Computed values

At the r2SCAN+D3(BJ)-ATM level, a neutral vacancy on the Sc sublattice (site 2 of 2) in ordered Sc0.375In0.375Ga0.25N [P2/m, #10] (32-atom supercell, elemental reference states) shows a defect formation energy of 8.50 eV.
At the HSE03 level, the GaNiO3(110) surface [R-3, #148] (8.0 Å thick) (remark: doubtful: it includes the strain energy of another functional's geometry) shows a surface energy of 1.31 J/m².
According to DFT-HSE06, a neutral Sn antisite on the Zn site (site 1 of 2) in ordered ZnSn0.5Si0.5N2 [I-4, #82] (40-atom supercell, elemental reference states) (remark: doubtful: it includes the strain energy of another functional's geometry) has a defect formation energy of 4.17 eV.
According to DFT-PBEsol, a (001) film of Y5Ir2 (about 7 Å thick, with Ru for the outermost Ir) has a mean nearest-neighbor separation of 2.682 Å, a geometric thickness (center to center of the outermost atoms) of 5.775 Å and a shortest interatomic distance between a substituted site and the remainder of the film of 2.570 Å.
According to DFT (LDA), Ni2PdCoFe4 [I4mm, #107] has a DOS near EF (about ±0.2 eV) of 0.852 states/eV per atom, a near-EF spin polarization of -41.70 % and a maximum local spin moment of 2.639 μ_B.
At the r2SCAN+SOC level, the (110) surface of Zr4Ru [I4/m] (11.0 Å film) shows a vacuum work function of 3.60 eV.
At the DFT-HSE06 level, the AlLiRb2F6(11-20) surface [P-3m1, #164] (11.7 Å thick) shows a mean nearest-neighbor separation of 2.009 Å, a height difference between the highest and lowest nuclei in the film of 11.17 Å and a minimum distance between any two atoms of 1.804 Å.
According to HSE12, WSSe [P-6m2] has a theoretical largest gap near EF of 1.337 eV and a theoretical electronic gap between occupied and empty levels of 1.337 eV. As measured, WSSe (P3m1) has an optical gap of 1.84 eV (film, 1 layer, photoluminescence band centre).
According to DFT-PBEsol, MoNb2SnS8 [P3m1, #156] (remark: doubtful: a missing or small moment may come from starting with too little spin, or none) has a DOS near EF (about ±0.4 eV) of 0.430 states/eV per atom and a maximum local spin moment of 0.000 μ_B.
According to HISS, Li replacing Ga in GaIrV6 [Pm-3, #200] (substitution level 1/4) has a DOS near EF (about ±0.4 eV) of 0.606 states/eV per atom.
At the rVV10 level, a neutral Te antisite on the Ti site in TiHf2Te6 [R-3, #148] (simulation box of 36 atoms) shows a DOS near EF (about ±0.4 eV) of 0.413 states/eV per atom.
At the mBEEF level, Ge replacing Ga (site 1 of 2) in Ga2In5As7 [Cm, #8] (substitution level 1/6) shows a theoretical electronic gap between occupied and empty levels of 0.000 eV.
At the rVV10 level, a neutral Ba vacancy (site 2 of 2) in Ba3NbTi2O9 [P-3m1] (30-atom cell, from the pure elements) (remark: doubtful: it includes the strain energy of another functional's geometry) shows a defect formation energy of 4.53 eV.
According to DFT-PBEsol, the VHf2C3(110) surface [I4/mmm, #139] (4.5 Å thick) has a vacuum work function of 3.34 eV.
According to DFT-PBEsol, MoV2Ge2 [P4/mbm, #127] has a DOS near EF (about ±0.4 eV) of 0.912 states/eV per atom, a GH of 91.66 GPa, a VRH-averaged elastic modulus E of 237.8 GPa, a C11 of 312.7 GPa, a C12 of 179.4 GPa and a C13 of 138.2 GPa.
At the HSE06+D3 level, CdAt2 [P-3m1, #164] shows a length of lattice vector a of 4.369 Å, a unit-cell edge length c of 7.173 Å, a crystallographic density Dx of 7.455 g/cm3, a mean nearest-neighbor separation of 3.085 Å and an average interlayer distance d of 7.173 Å.
According to EAM (force field), the Cu3Ag(100) surface [P4/nmm, #129] (8.2 Å thick) has a surface energy of 1.27 J/m².
According to v2-sregTM, the (11-20) surface of Sr2MgZn [R3m] (9.5 Å film) has a vacuum work function of 2.97 eV.
According to DFT-r2SCAN, a neutral B-on-Ga antisite in GaAl2BAs4 [Pmm2] (64-atom cell) has a theoretical largest gap near EF of 0.944 eV and a theoretical electronic gap between occupied and empty levels of 0.944 eV.
At the DFT-HSE06 level, Ti2CGe [R-3m, #166] shows a DOS near EF (about ±0.4 eV) of 0.422 states/eV per atom.
According to DFT-PBEsol, a (010)-cut slab of Ni2Pt (t ≈ 11 Å, outermost Ni atoms replaced with Pd) has a DOS near EF (about ±0.2 eV) of 1.496 states/eV per atom, a near-EF spin polarization of -52.95 % and a maximum local spin moment of 0.804 μ_B.
At the HSE06+D3(BJ) level, a 2D form of SnTi2Hf2S10 [C2/m, #12] (2L) shows a theoretical band gap of 1.44 eV.
At the DFT (LDA) level, Sb replacing Ge (site 4 of 6) in ordered Ge0.75Si0.25 [P2_1/m, #11] (substitution level 1/24) (remark: doubtful: it includes the strain energy of another functional's geometry) shows a substitution energy of 0.75 eV.
According to DFT-PBEsol, TiSe [Pnma, #62] has a volume of 16.8 Å^3/atom. In the lab, it shows a volume of 17.56 Å³/atom (diffraction).
According to PBEsol+DMFT, Ni3Ge [I4/mmm, #139] has a largest screened d-shell local moment in the paramagnetic phase of 0.127 μ_B, a maximum equal-time d-shell moment of 0.993 μ_B and a quasiparticle mass renormalisation of 1.486.
At the rVV10 level, a neutral Se antisite on the Pt site (site 2 of 2) in Pt3TiSe8 [P-3m1, #164] (simulation box of 36 atoms) shows a DOS near EF (about ±0.4 eV) of 0.341 states/eV per atom.
At the DFT-HSE06 level, the (10-10) surface of AuZn5 [P-62m] (16.5 Å film) (remark: doubtful: it includes the strain energy of another functional's geometry) shows a surface energy of 0.99 J/m².
According to DFT-HSE06, the (101) surface of MnCo5 [P4/mmm] (4.7 Å film) has a vacuum work function of 4.23 eV.
At the DFT (LDA) level, the AlV4MgC2(11-20) surface [P-6m2, #187] (7.3 Å thick) (remark: doubtful: it includes the strain energy of another functional's geometry) shows a surface energy of 3.00 J/m².
According to DFT-r2SCAN, BaCrP2O7 [P-1] has an E_form of -2.71 eV/atom.
At the DD-r2SCANH level, Se replacing Si in MgSiO3 post-perovskite (dopant: Se, 16.7%) shows a theoretical largest gap near EF of 5.388 eV and a theoretical electronic gap between occupied and empty levels of 5.388 eV. Experiment gives undoped MgSiO3 (enstatite, Pbca) a band gap of 8.8 eV (300 K, normal-incidence specular reflectance).
According to DFT-r2SCAN, Zr replacing Ti in delta′-Ti2N (substitution level 1/20) has a DOS near EF (about ±0.4 eV) of 0.459 states/eV per atom.